Computed values

* rhombohedral Ti₂CH (No. 166): DFT-r2SCAN formation energy from the elements -0.77 eV/atom
* orthorhombic Ti₆Ge₅ (No. 72): DFT-r2SCAN formation energy from the elements -0.71 eV/atom [experiment: formation enthalpy = -771.1 kJ/mol (powder, 298 K, Knudsen effusion mass spectrometry)]
* orthorhombic La₅RhIn₂ (No. 55): r²SCAN+rVV10 formation energy from the elements -0.57 eV/atom
* rhombohedral ZnCoFe₄O₈ (No. 160): r²SCAN+U formation energy from the elements -1.64 eV/atom